Computed values

PBEsol predicts that Al1 Ce1 La1 O6 Ti1 (No. 146) has an atomic volume of 11.3 Å^3/atom.
MS2 predicts that molybdenum mononitride (No. 194) (+1.5% axial strain in the [0001] direction) has an atomic volume of 10.1 Å^3/atom. Experiment gives unstrained MoN (P63mc) a volume of 10.01 Å³/atom (diffraction).
HSE06 predicts that NaAlAsH (P63mc) (at 9 GPa) has an atomic volume of 15.6 Å^3/atom.
vdW-DF3-opt1 gives C7 Ge4 Sn1 (No. 156) an atomic volume of 11.5 Å^3/atom.